First-principles data

formula	space group	case	theory	remark	theoretical minimum vertical band gap [eV]	experiment
In<sub>4</sub>Se<sub>3</sub>S	P3m1, #156	biaxially strained by +2.4% in the (0001) plane, cell otherwise fixed	PBE+D3(BJ)	doubtful: the gap is so narrow that the bands may be crossed or inverted	0.118	-
AlAsO4	I-4	on the lattice of AlPO4	GLLB-SC	-	7.856	-
YScIn<sub>2</sub>N<sub>4</sub>	Cm, #8	+1.5% shear deformation between [001] and [010]	PBEsol	-	1.315	-
RuAs<sub>4</sub>	P2<sub>1</sub>/c, #14	-	r2SCAN	-	0.519	-
orthorhombic SnSe	Pnma, #62	-	HSE06	-	1.294	smallest direct gap = 1.07 eV (orthorhombic (GeS-type, Pnma), single crystal, 20 K, photoreflectance)
Bi<sub>2</sub>PbSnO<sub>6</sub>	Pmm2, #25	-	LAK	-	1.450	-
Lu<sub>2</sub>InGaO<sub>6</sub>	P-6m2, #187	-	HSE06@PBE	-	4.310	-
Ga<sub>2</sub>AlPAs<sub>2</sub>	C2, #5	(001) in-plane biaxial strain of +1.5%	HSE06@PBE	-	1.865	-